B2 zirconium cobalt
functional: rVV10
spin moment per Zr atom: 0.07 μB
spin moment per Co atom: 1.03 μB

C15 Co2Zr
functional: LAK
spin moment per Zr atom: 0.54 μB
spin moment per Co atom: 1.85 μB

C15 Fe2Zr
functional: optB88-vdW
spin moment per Zr atom: 0.38 μB
spin moment per Fe atom: 1.82 μB
expt.: ordered moment = 0.32 μB (for Zr, opposite to the moments of iron, at 4.2 K, by polarised neutron diffraction, on a single crystal), ordered moment = 1.56 μB (MgCu2 type, for Fe)

Au2Zr (No. 139)
functional: HSE06+D3
spin moment per Zr atom: 0.22 μB

AlZr3 (No. 221)
functional: vdW-DF3-opt2
spin moment per Zr atom: 0.00 μB